[r2SCAN-L] In2PdCuAu6 in No. 156, 2:2 superlattice: density of states within about 0.4 eV of the Fermi level = 0.354 states/eV per atom
[r²SCAN] CdMgTe2 in No. 187, 2:2 superlattice: volume = 27 Å³/atom
[GGA-PBEsol] Al2K2SeS3 in No. 8: volume = 21 Å³/atom
[HSE12s] Eu2Ca2As2O in No. 139, 1:1 superlattice: volume = 24 Å³/atom
[PET-OMat-S (machine-learned potential)] 4H-silicon carbide: volume = 10 Å³/atom [experiment: SiC (51-layer polytype, R3m): volume 10.34 Å³/atom (diffraction)]
[PET-OMat-S (machine-learned potential)] V3Mo3RhGa in R-3, 2 + 2 superlattice: volume = 15 Å³/atom
[PET-OMat-S (machine-learned potential)] CuUP2 in No. 129: bulk modulus = 113 GPa
[GGA-PBEsol] W4RuRhAg2 in Pmma, 2 + 2 superlattice: formation energy = 0.4 eV/atom
[r²SCAN] AgRuMg2 in No. 123: density = 6.653 g/cm³, mean distance to the nearest neighbour = 2.763 Å, lattice constant a = 4.318 Å, lattice constant c = 3.448 Å, mean distance from Ag to its 12 nearest neighbours = 2.860 Å
[r2SCAN-L] TaNbN2 in Pmma, 1 + 1 superlattice: density of states within about 0.4 eV of the Fermi level = 0.185 states/eV per atom
[PET-MAD-S 1.6 (machine-learned potential)] V2CSn MAX phase in P63/mmc: bulk modulus = 148 GPa
[r²SCAN] TiKO3 in No. 12 (remark: doubtful): hole mass (harmonic mean over directions) = 3.365 m_e
[r²SCAN] NbGaSrBaO6 in No. 166, 2:2 superlattice: volume = 13 Å³/atom
[PET-OMat-S (machine-learned potential)] TiFeIrGa in F-43m: formation energy = -0.6 eV/atom
[r²SCAN] Ni2MnLu2 in No. 71: density = 9.804 g/cm³, mean distance to the nearest neighbour = 2.586 Å, lattice constant a = 4.141 Å, lattice constant b = 5.345 Å, lattice constant c = 7.992 Å, mean distance from Lu to its 15 nearest neighbours = 3.121 Å
[PET-MAD-S 1.6 (machine-learned potential)] ZrHfGe4 in No. 38, 1:1 superlattice: elastic Debye temperature = 354.2 K
[rSCAN] AgRu4MoNbTi in No. 99, 2:2 superlattice: density of states within about 0.4 eV of the Fermi level = 0.503 states/eV per atom
[PBEsol+DMFT] Ni4ZrHfSi4 in No. 65, 1:1 superlattice: largest lasting moment of a d shell in the paramagnet = 0.056 μB, largest instantaneous moment of a d shell = 0.961 μB, mass enhancement of the quasiparticles = 1.137
[r2SCAN+rVV10] Hg3Cd3S4Se2 in No. 1, 1:1 superlattice: onset of strong absorption (10 per μm) = 2.034 eV, reflectance at 589 nm = 23.73 %, refractive index at 589 nm = 2.797, extinction coefficient at 589 nm = 0.501, refractive index at 193 nm = 1.897, extinction coefficient at 193 nm = 1.739
[GGA-PBEsol] MoWN4 in P-6m2, 1 + 1 superlattice: formation energy = -0.5 eV/atom
[GGA-PBEsol] Sn2Ge2SPoTe2 in No. 42, 1:1 superlattice: formation energy = -0.2 eV/atom
[rMS-RPBEl] AgNiCu4 in No. 38 (remark: doubtful: it includes the strain energy of another functional's geometry): formation energy = 0.1 eV/atom
[HSE] Pt6Sr2BC in No. 99, 1:1 superlattice: density of states within about 0.4 eV of the Fermi level = 0.215 states/eV per atom
[MACE-MPA-0 (machine-learned potential)] RhCoCr6 in No. 115, 2:2 superlattice: bulk modulus = 162 GPa